{"compound": "SbAsTe3", "space_group": "#8", "method": "rVV10", "average volume per atom [Å³ per atom]": 32.7}
{"compound": "CdCa2As2", "space_group": "#36", "method": "GGA-PBEsol", "average volume per atom [Å³ per atom]": 24.6, "measured": "volume = 25.44 Å³/atom (296 K, diffraction)"}
{"compound": "AlSb", "space_group": "#194", "system": "(0001) in-plane biaxial strain of -1%", "method": "GGA-PBEsol", "average volume per atom [Å³ per atom]": 22.9, "measured": "unstrained AlSb (F-43m): volume = 28.86 Å³/atom (diffraction)"}
{"compound": "CBiO3", "space_group": "#166", "method": "rVV10", "average volume per atom [Å³ per atom]": 13.9}
{"compound": "HfZr3Nb4N4", "space_group": "I4mm", "method": "MACE-MPA-0 (machine-learned potential)", "average volume per atom [Å³ per atom]": 14.3}
{"compound": "ZrBaO3", "space_group": "#140", "method": "r²SCAN", "average volume per atom [Å³ per atom]": 14.9, "measured": "ZrBaO3 (Pm-3m): volume = 14.73 Å³/atom (diffraction)"}
{"compound": "Bi2O2Se", "space_group": "#139", "system": "external pressure of 10 GPa", "method": "HSE", "average volume per atom [Å³ per atom]": 16.8, "measured": "Bi2O2Se (I4/mmm) at ambient pressure: volume = 18.49 Å³/atom (diffraction)"}
{"compound": "NiSn3N", "space_group": "#63", "method": "PET-OMat-S (machine-learned potential)", "average volume per atom [Å³ per atom]": 17.8}
{"compound": "V8Te3Se", "space_group": "I4mm", "method": "rVV10", "average volume per atom [Å³ per atom]": 18.4}
{"compound": "Hf3PbO8", "space_group": "P-43m", "method": "PET-OMAD-S (machine-learned potential)", "average volume per atom [Å³ per atom]": 11.2}
{"compound": "ordered Si0.4Ge0.6", "space_group": "#12", "method": "GGA-PBEsol", "average volume per atom [Å³ per atom]": 21.6}
{"compound": "SnPb4Te5", "space_group": "#166", "system": "(0001) in-plane biaxial strain of -3%", "method": "r²SCAN", "average volume per atom [Å³ per atom]": 33.3}
{"compound": "Ga2MoWO8F2", "space_group": "P-4m2", "system": "-0.8% uniaxial strain along [100]", "method": "r²SCAN", "average volume per atom [Å³ per atom]": 13.0}
{"compound": "ZrKCsF6", "space_group": "#149", "system": "(10-10) in-plane biaxial strain of -4.5%", "method": "r²SCAN", "average volume per atom [Å³ per atom]": 22.0}
{"compound": "zinc-blende ZnSe", "space_group": "F-43m", "system": "at 2 GPa", "method": "HSE", "average volume per atom [Å³ per atom]": 22.5, "measured": "ZnSe (F-43m) at ambient pressure: volume = 22.76 Å³/atom (diffraction)"}
{"compound": "SrSiN2", "space_group": "#122", "method": "B3PW91", "average volume per atom [Å³ per atom]": 13.2, "measured": "SrSiN2 (P21/c): volume = 13.71 Å³/atom (150 K, diffraction)"}